Simulation summary

CoPtSe₂ (space group R3̄m) by DFT (PBEsol) → volume 17 Å³/atom
MoNb₂Ru₉ (space group P4/mmm) by DFT (PBE) → volume 15 Å³/atom
demicheleite-(Br) (BiBrS), +2.4% uniaxial strain along [010] by PET-OMat-S+D3(BJ) (machine-learned potential) → volume 27 Å³/atom [observed: unstrained BiBrS (Pnma): volume 26.00 Å³/atom (diffraction)]
AsBaPPd₂ (space group P4mm) by BLYP → volume 24 Å³/atom
Hf₂O₆RbSc (space group Amm2), at 2.5 GPa by DFT (r2SCAN) → volume 14 Å³/atom
Co8Si3Ge (space group Pm), -1% uniaxial strain along [010] by DFT (PBEsol) → volume 10 Å³/atom
SnSiO4 (space group Pnc2) by rigid-ion Morse (force field) (remark: doubtful: it relaxed to a cell whose proportions differ from the given one's by over 8%) → volume 11 Å³/atom
Bi₃LaO₈ (space group Cm), +3% biaxial strain in the (100) plane by MACE-MPA-0 (machine-learned potential) → volume 16 Å³/atom
AgP₂Ta (space group R3̄m), at 10 GPa by DFT (PBEsol) → volume 15 Å³/atom
In3GaSb2P2 (space group Cmm2), at 4 GPa by DFT (PBEsol) → volume 27 Å³/atom
Bi₄IO₄Sb (space group C2/m) by DFT-LDA → volume 20 Å³/atom
ordered CdS₀.₅Te₀.₅ (space group P3m1) by PET-OMat-S (machine-learned potential) → volume 31 Å³/atom